Crystal; Symmetry; Case; Method; Remark; Cell volume per atom [Å3/atom]; lab value
VAu; Pmma; -; DFT (PBEsol); -; 14.8; -
Ta2MoSi6; C222, No. 21; -; PET-OMat-S (machine-learned potential); -; 14.3; -
B2Al4Sb5As; P3m1, No. 156; -; HSE06 hybrid DFT; -; 24.4; -
ZrTaSeTe3; P3m1, No. 156; -; rVV10; -; 28.3; -
η-AuSn4; Ccce; +1.6% uniaxial strain along [001]; PET-OMat-S (machine-learned potential); -; 26.5; unstrained AuSn4 (Aea2): volume = 24.84 Å³/atom (diffraction)
ordered Hf0.5Zr0.5N; P4/mmm, No. 123; -; DFT (PBEsol); -; 11.6; -
CsRb2Cl3; P-3m1, No. 164; -; r2SCAN meta-GGA; -; 38.3; -
Ag2ZnSiSTe3; Cm, No. 8; -; r2SCAN meta-GGA; -; 27.4; -
Ba2FeO3; Immm; -; PET-OMat-S (machine-learned potential); -; 18.2; -
Nb7Ge; Pm-3, No. 200; -; HSE06 hybrid DFT; -; 17.6; -
Y2Mn2CoRuGe4; C222, No. 21; -; r2SCAN meta-GGA; -; 17.0; -
RhAl2; Cmcm, No. 63; -; HSE06 hybrid DFT; -; 13.9; -
alpha-AgGaO2; R-3m, No. 166; under uniaxial strain of -3% in the [1-100] direction; DFT (PBEsol); -; 11.8; unstrained AgGaO2 (Pna21): volume = 13.59 Å³/atom (293 K, diffraction)
TiNb2Si2C5; R3m, No. 160; -; DFT (PBEsol); -; 12.3; -
HgMnSSe; Cm, No. 8; -; PET-OMat-S (machine-learned potential); not the ground state; 26.1; -
Pt2CoAl3; P4/mmm; -; MS0; -; 13.2; -